Simulation summary

## RbTmO2 [R-3m]
r2SCAN results
remark: 4f moments left out
total magnetic moment per atom: 0.00 μB per atom

## KPrTe2 [R-3m, No. 166], Sb(Te)
the study of a defect (r2SCAN+rVV10, against HSE06's band edges, with one trapped carrier's self-interaction removed) results
defect formation energy E_f (EF at midgap, most favorable chemical potentials): 0.94 eV

## Cu2HfBr6 [C2/m, No. 12], (130) face
rev-vdW-DF2 results
surface energy per unit area: 0.14 J/m2

## CsCaAs [P4/nmm]
r2SCAN+rVV10 results
bulk modulus B: 24 GPa
elastic shear modulus: 12 GPa
E: 31 GPa

## K2SiP2 [Ibam], (100) surface
r2SCAN+rVV10 results
ionization potential (IP): 2.53 eV

## MgRh2Ge [I4/mmm]
r2SCAN results
V/N: 13.9 Å³ per atom

## Si: the Si(001) surface with 3 N and 2 O added, structure ee2a27
Our DFT code (PBEsol) results
energy relative to the starting structure: 1.05 eV

## Ta6CN2 [P-31m], (11-21) surface
r2SCAN results
surface energy per unit area: 2.73 J/m2

## NaSb(BO3)2 [R-3]
r2SCAN results
V/N: 10.7 Å³ per atom

## BaRu2B2 [Fddd], (110) surface
r2SCAN results
work function: 3.43 eV

## TlInCl6 [C2, No. 5], (001) face
band alignment in G0W0 (on r2SCAN's bands) results
E_vac − E_VBM at the G0W0 level: 9.72 eV
E_vac − E_CBM (G0W0, most stable face): 5.15 eV

## LaOS [Cmce, No. 64]
r2SCAN results
calculated density: 5.29 g cm⁻³
formation energy ΔEcp relative to the most competing phases: -2 meV/atom
energy of cohesion: 6.14 eV/atom

## tetragonal Mo2B [I4/mcm, No. 140]
PBE results
total magnetic moment per atom: 0.00 μB per atom

## BAs doped to 10^20.35 cm⁻³ with beryllium, grown at 900 °C in 10^−1 bar of hydrogen with the anion chemical potential a fraction 0.5 of the way from the anion-poor to the anion-rich limit, and subsequently annealed at 700 °C
VASP (PBEsol with hybrid band edges) results
remark: in holes, at the solubility limit
log10 of the doping limit in cm⁻³: 19.22

## ScSb2O4Cl [P4/mmm]
r2SCAN results
V/N: 14.7 Å³ per atom

## LaNi2Ga3 [P6/mmm]
r2SCAN results
ΔEf: -0.57 eV/atom

## InP: InP with 2 C and 2 O added, and 1 In and 1 P removed, in charge state −2, structure 5bdcf9
Our DFT code (PBEsol) results
energy relative to the starting structure: -3.12 eV

## GdCu [Cmcm, No. 63]
r2SCAN results
V/N: 22.0 Å³ per atom
expt.: GdCu (Pm-3m): volume 21.47 Å³/atom (diffraction)

## Tc2H [P-3m1, No. 164]
r2SCAN+rVV10 results
calculated density: 10.89 g cm⁻³
energy of cohesion: 5.32 eV/atom
total density of states (TDOS) at EF: 0.51 per eV per atom

## RuB [P63/mmc, No. 194]
PBE results
V/N: 10.2 Å³ per atom

## Cs2ZrB6O12 [R-3]
r2SCAN+rVV10 results
V/N: 13.3 Å³ per atom

## ZrCu2Si2 [I4/mmm, No. 139]
r2SCAN results
calculated density: 6.40 g cm⁻³
formation energy ΔEcp relative to the most competing phases: -24 meV/atom
energy of cohesion: 5.06 eV/atom
total density of states (TDOS) at EF: 0.20 per eV per atom

## Os on Ru(0001) at 100 Pa and 85 °C
RPBE results
lowest swap energy with the first subsurface layer: -0.13 eV
O + H activation energy Ea: 1.65 eV
OH + H activation energy (Ea): 0.75 eV

## Bi2Mg3Cl12 [P312]
HSE06 results
calculated electronic band gap: 4.60 eV

## LiLaGe [P-62m], (10-11) surface
PBE results
surface energy per unit area: 0.92 J/m2

## Hf2Ga3 [Fdd2, No. 43], (100) face
r2SCAN results
work function: 3.96 eV

## BaIn2O4 [P2/c, No. 13]
HSE06 results
calculated electronic band gap: 3.72 eV
expt.: BaIn2O4 (monoclinic, P21/c): band gap 2.8 eV (powder, diffuse reflectance)

## BeTiN2 [P-3m1]
r2SCAN+rVV10 results
calculated density: 3.62 g cm⁻³
energy of cohesion: 5.98 eV/atom

## Zr3Si5/Si interface with 2/3 ML Ga in plane 1 and a doping concentration of 3 × 10²⁰ cm⁻³
Our DFT code (PBE) results
ideal work of separation: 2.59 J/m2
depth of the Fermi level in the slab's own bands: 0.00 eV
log10 of ρc for the n-type contact: -9.24 Ω cm²
log10 of the p-type specific contact resistance: -8.73 Ω cm²

## SnS, doped with 10^18.1 cm⁻³ Na, grown at 350 °C with anion share 1 and 10^−4 bar of hydrogen, annealed at 350 °C
HSE (33% exact exchange) defect energies in mass action results
remark: hydrogen from H2 or its compound with the anion, whichever gives it the lower chemical potential; in holes, at the solubility limit
log10 of the doping limit in cm⁻³: 19.25

## ScRh4In4 [R-3m, No. 166]
r2SCAN results
calculated density: 9.42 g cm⁻³
formation energy ΔEcp relative to the most competing phases: 19 meV/atom
energy of cohesion: 4.59 eV/atom
total density of states (TDOS) at EF: 0.56 per eV per atom

## CdSO4 [I-4, No. 82]
r2SCAN results
calculated electronic band gap: 3.71 eV